BaSe2Te (Cc) was studied in PET-MAD-S 1.6+D3(BJ) (machine-learned potential) (remark: doubtful: it relaxed to a cell whose proportions differ from the given one's by over 8%), where its modulus of rigidity (Hill average) equals 8.92 GPa, its Hill-averaged Young's modulus equals 23.45 GPa, its Hill-averaged Poisson ratio equals 0.315, its isotropic aggregate V_P equals 2.620 km/s, its polycrystalline shear wave velocity equals 1.362 km/s and its Θ_D (elastic) equals 136.8 K. LaAgO (P4/nmm) was studied in HSE06, where its modulus of rigidity (Hill average) equals 24.67 GPa, its Hill-averaged Young's modulus equals 64.81 GPa, its elastic modulus C11 equals 110.9 GPa, its elastic modulus C12 equals 39.46 GPa, its elastic modulus C13 equals 36.79 GPa and its elastic modulus C33 equals 80.51 GPa. hydrophilite (calcium chloride) was studied in PET-OMAD-S (machine-learned potential), where its modulus of rigidity (Hill average) equals 11.70 GPa, its Hill-averaged Young's modulus equals 31.04 GPa, its Hill-averaged Poisson ratio equals 0.327, its isotropic aggregate V_P equals 4.525 km/s, its polycrystalline shear wave velocity equals 2.295 km/s and its Θ_D (elastic) equals 253.3 K. Within PET-OMat-S+D3(BJ) (machine-learned potential), ScAl4N5 (I-4m2) is found to have a modulus of rigidity (Hill average) of 89.22 GPa, a Hill-averaged Young's modulus of 230.4 GPa, an elastic modulus C11 of 355.6 GPa, an elastic modulus C12 of 51.48 GPa, an elastic modulus C13 of 143.6 GPa and an elastic modulus C33 of 268.3 GPa. Cu2STe (R3m) was studied in PET-OMAD-S (machine-learned potential), where its modulus of rigidity (Hill average) equals 8.02 GPa, its Hill-averaged Young's modulus equals 23.23 GPa, its elastic modulus C11 equals 88.39 GPa, its elastic modulus C12 equals 71.51 GPa, its elastic modulus C13 equals 65.77 GPa and its elastic modulus C33 equals 95.41 GPa. Ge4P5N3 (R3) was studied in PET-OMAD-S (machine-learned potential), where its modulus of rigidity (Hill average) equals 42.48 GPa, its Hill-averaged Young's modulus equals 110.6 GPa, its maximum zone-centre vibrational frequency of the computational cell equals 731.9 1/cm, its Hill-averaged Poisson ratio equals 0.302, its isotropic aggregate V_P equals 5.572 km/s and its polycrystalline shear wave velocity equals 2.969 km/s. Within PET-MAD-S 1.6 (machine-learned potential), CaPdAgZn (R3m) is found to have a modulus of rigidity (Hill average) of 25.38 GPa, a Hill-averaged Young's modulus of 65.64 GPa, an elastic modulus C11 of 116.8 GPa, an elastic modulus C12 of 53.18 GPa, an elastic modulus C13 of 26.14 GPa and an elastic modulus C33 of 64.14 GPa. Within PET-MAD-S 1.6 (machine-learned potential), CaCuZnAl (R3m) is found to have a modulus of rigidity (Hill average) of 34.99 GPa, a Hill-averaged Young's modulus of 86.55 GPa, an elastic modulus C11 of 142.8 GPa, an elastic modulus C12 of 39.48 GPa, an elastic modulus C13 of 23.57 GPa and an elastic modulus C33 of 69.36 GPa. Within PET-OMAD-S+D3(BJ) (machine-learned potential), BeCdHgS3 (Cm) is found to have a modulus of rigidity (Hill average) of 24.52 GPa, a Hill-averaged Young's modulus of 66.14 GPa, a Hill-averaged Poisson ratio of 0.349, an isotropic aggregate V_P of 4.277 km/s, a polycrystalline shear wave velocity of 2.062 km/s and a Θ_D (elastic) of 253.9 K. Within PBEsol, Mg3NBi (Pm-3m) is found to have a modulus of rigidity (Hill average) of 58.18 GPa, a Hill-averaged Young's modulus of 139.9 GPa, an elastic modulus C11 of 138.4 GPa, an elastic modulus C12 of 48.41 GPa, an elastic modulus C44 of 69.12 GPa and a maximum zone-centre vibrational frequency of the computational cell of 419.3 1/cm. Within PET-OMat-S (machine-learned potential), MoCu3Al2 (P4/mmm) is found to have a modulus of rigidity (Hill average) of 45.35 GPa, a Hill-averaged Young's modulus of 123.3 GPa, an elastic modulus C11 of 207.3 GPa, an elastic modulus C12 of 104.1 GPa, an elastic modulus C13 of 141.9 GPa and an elastic modulus C33 of 143.9 GPa. RbCaSbBr6 (P312) was studied in PBEsol, where its modulus of rigidity (Hill average) equals 3.98 GPa, its Hill-averaged Young's modulus equals 10.62 GPa, its elastic modulus C11 equals 22.67 GPa, its elastic modulus C12 equals 13.56 GPa and its elastic modulus C13 equals 8.02 GPa. V8Pt (I4/mmm) was studied in MACE-MPA-0 (machine-learned potential), where its modulus of rigidity (Hill average) equals 59.38 GPa, its Hill-averaged Young's modulus equals 162.8 GPa, its elastic modulus C11 equals 313.1 GPa, its elastic modulus C12 equals 164.1 GPa, its elastic modulus C13 equals 164.1 GPa and its elastic modulus C33 equals 287.3 GPa. titanium orthosilicate (TiSiO4) (Cmmm) was studied in rigid-ion Morse (force field), where its modulus of rigidity (Hill average) equals 128.7 GPa, its Hill-averaged Young's modulus equals 332.8 GPa, its Hill-averaged Poisson ratio equals 0.293, its isotropic aggregate V_P equals 10.31 km/s, its polycrystalline shear wave velocity equals 5.580 km/s and its Θ_D (elastic) equals 879.4 K. KRhTe2 (R-3m) was studied in PET-OMat-S (machine-learned potential), where its modulus of rigidity (Hill average) equals 19.05 GPa, its Hill-averaged Young's modulus equals 49.37 GPa, its elastic modulus C11 equals 90.69 GPa, its elastic modulus C12 equals 33.65 GPa, its elastic modulus C13 equals 22.15 GPa and its elastic modulus C33 equals 47.68 GPa. Within PET-OMat-S (machine-learned potential), AuInBi (P6_3mc) is found to have a modulus of rigidity (Hill average) of 11.15 GPa, a Hill-averaged Young's modulus of 31.17 GPa, an elastic modulus C11 of 78.53 GPa, an elastic modulus C12 of 54.14 GPa, an elastic modulus C13 of 38.93 GPa and an elastic modulus C33 of 53.71 GPa. SrPbSe2 (P4/mmm) was studied in PET-OMAD-S (machine-learned potential), where its modulus of rigidity (Hill average) equals 24.08 GPa, its Hill-averaged Young's modulus equals 61.53 GPa, its Hill-averaged Poisson ratio equals 0.277, its isotropic aggregate V_P equals 3.481 km/s, its polycrystalline shear wave velocity equals 1.932 km/s and its Θ_D (elastic) equals 208.2 K. Al4NPAs2 (I-4) was studied in PBEsol, where its modulus of rigidity (Hill average) equals 50.29 GPa, its Hill-averaged Young's modulus equals 128.7 GPa, its elastic modulus C11 equals 143.3 GPa, its elastic modulus C12 equals 74.61 GPa and its elastic modulus C13 equals 76.25 GPa. KNaGa2Si2 (P4mm) was studied in PET-OMat-S (machine-learned potential), where its modulus of rigidity (Hill average) equals 12.15 GPa, its Hill-averaged Young's modulus equals 31.63 GPa, its elastic modulus C11 equals 48.34 GPa, its elastic modulus C12 equals 27.42 GPa, its elastic modulus C13 equals 16.38 GPa and its elastic modulus C33 equals 32.58 GPa. Within PET-OMat-S+D3(BJ) (machine-learned potential), InGaS2 (P3m1) is found to have a modulus of rigidity (Hill average) of 17.14 GPa, a Hill-averaged Young's modulus of 42.93 GPa, an elastic modulus C11 of 86.83 GPa, an elastic modulus C12 of 28.22 GPa, an elastic modulus C13 of 11.26 GPa and an elastic modulus C33 of 28.91 GPa. SrZn2O3 (Immm) was studied in rigid-ion Morse (force field), where its modulus of rigidity (Hill average) equals 59.78 GPa, its Hill-averaged Young's modulus equals 154.6 GPa, its Hill-averaged Poisson ratio equals 0.293, its isotropic aggregate V_P equals 5.785 km/s, its polycrystalline shear wave velocity equals 3.129 km/s and its Θ_D (elastic) equals 453.2 K. MgZn3SeTe2S (Pm) was studied in PBEsol, where its modulus of rigidity (Hill average) equals 21.59 GPa, its Hill-averaged Young's modulus equals 56.88 GPa, its Hill-averaged Poisson ratio equals 0.317, its isotropic aggregate V_P equals 4.093 km/s and its polycrystalline shear wave velocity equals 2.117 km/s. MgHgTe2 (Amm2) was studied in MACE-MPA-0 (machine-learned potential), where its modulus of rigidity (Hill average) equals 9.87 GPa, its Hill-averaged Young's modulus equals 25.60 GPa, its maximum zone-centre vibrational frequency of the computational cell equals 236.9 1/cm, its Hill-averaged Poisson ratio equals 0.297, its isotropic aggregate V_P equals 2.502 km/s and its polycrystalline shear wave velocity equals 1.345 km/s. rock-salt barium monoxide (Fm-3m) was studied in PBEsol, where its modulus of rigidity (Hill average) equals 37.70 GPa, its Hill-averaged Young's modulus equals 97.47 GPa, its elastic modulus C11 equals 136.7 GPa, its elastic modulus C12 equals 49.28 GPa, its elastic modulus C44 equals 34.16 GPa and its Hill-averaged Poisson ratio equals 0.293. Measurements on it find a shear modulus of 35.4 GPa, a C11 of 125.7 GPa (single crystal, 293 K, ultrasonic), a C12 of 48.1 GPa (single crystal, 293 K, ultrasonic), a C44 of 34.4 GPa (rocksalt) and a Poisson's ratio of 0.297 (rock salt, 298 K, adiabatic, Hill average of single-crystal constants, ultrasonic pulse). PbGaAlO4 (P4/nbm) was studied in MACE-MPA-0 (machine-learned potential), where its modulus of rigidity (Hill average) equals 27.89 GPa, its Hill-averaged Young's modulus equals 73.03 GPa, its elastic modulus C11 equals 107.6 GPa, its elastic modulus C12 equals 36.57 GPa, its elastic modulus C13 equals 20.32 GPa and its elastic modulus C33 equals 224.3 GPa. Within SevenNet-l3i5 (machine-learned potential), SrGeSO6 (P312) is found to have a modulus of rigidity (Hill average) of 54.44 GPa, a Hill-averaged Young's modulus of 141.0 GPa, an elastic modulus C11 of 249.9 GPa, an elastic modulus C12 of 107.0 GPa, an elastic modulus C13 of 51.21 GPa and an elastic modulus C33 of 159.6 GPa. Within SevenNet-0 (machine-learned potential), Mg2Zn2TeS3 (Cm) is found to have a modulus of rigidity (Hill average) of 18.75 GPa, a Hill-averaged Young's modulus of 50.19 GPa, a Hill-averaged Poisson ratio of 0.339, an isotropic aggregate V_P of 4.678 km/s, a polycrystalline shear wave velocity of 2.311 km/s and a Θ_D (elastic) of 268.4 K. Within SevenNet-l3i5 (machine-learned potential), Cs2AuPbF6 (Fm-3m) is found to have a modulus of rigidity (Hill average) of 8.94 GPa, a Hill-averaged Young's modulus of 25.17 GPa, an elastic modulus C11 of 54.02 GPa, an elastic modulus C12 of 41.52 GPa, an elastic modulus C44 of 11.36 GPa and a Hill-averaged Poisson ratio of 0.408. RbCsS (F-43m) was studied in PET-MAD-S 1.6 (machine-learned potential), where its modulus of rigidity (Hill average) equals 6.14 GPa, its Hill-averaged Young's modulus equals 16.35 GPa, its elastic modulus C11 equals 28.83 GPa, its elastic modulus C12 equals 9.91 GPa, its elastic modulus C44 equals 4.56 GPa and its Hill-averaged Poisson ratio equals 0.332. Within PET-OMAD-S (machine-learned potential), SrCuSF (P4/nmm) is found to have a modulus of rigidity (Hill average) of 36.31 GPa, a Hill-averaged Young's modulus of 93.19 GPa, an elastic modulus C11 of 135.7 GPa, an elastic modulus C12 of 34.30 GPa, an elastic modulus C13 of 51.30 GPa and an elastic modulus C33 of 101.4 GPa. Within PBEsol, AlGa2BSb3As (Pm) is found to have a modulus of rigidity (Hill average) of 37.16 GPa, a Hill-averaged Young's modulus of 93.21 GPa, a maximum zone-centre vibrational frequency of the computational cell of 553.7 1/cm, an energy of mixing ΔE_mix (reference states: AlB3Sb3As and AlGa3Sb3As, both in space group Pm) of 28.07 meV per atom, a Hill-averaged Poisson ratio of 0.254 and a Vickers hardness predicted by an empirical model of 5.611 GPa. Ti2Mo3WC3 (P3m1) was studied in PET-OMAD-S (machine-learned potential), where its modulus of rigidity (Hill average) equals 81.30 GPa, its Hill-averaged Young's modulus equals 218.3 GPa, its elastic modulus C11 equals 403.6 GPa, its elastic modulus C12 equals 131.2 GPa, its elastic modulus C13 equals 151.0 GPa and its elastic modulus C33 equals 409.6 GPa.